Simulation summary

## Na2CO3 (soda ash) [C2/m, No. 12]
r²SCAN results
remark: without LO-TO splitting
highest phonon wavenumber at q = 0 (without LO–TO splitting): 1458 cm^-1
measured: Na2CO3 (C2/m): highest zone-centre phonon 1425 cm⁻¹ (film, 80 K, infrared absorption)

## Al4In2P3As3 [Cm, No. 8]
GGA-PBEsol results
formation energy: -0.39 eV/atom

## GeSb2S4 [R3m], +0.5% uniaxial strain along [0001]
rVV10 results
average volume per atom: 24.3 Å3/atom

## BiZnBa2Sb [Ima2, No. 46], ε_biax = -1.2% in the (100) plane
PET-OMat-S (machine-learned potential) results
average volume per atom: 37.3 Å3/atom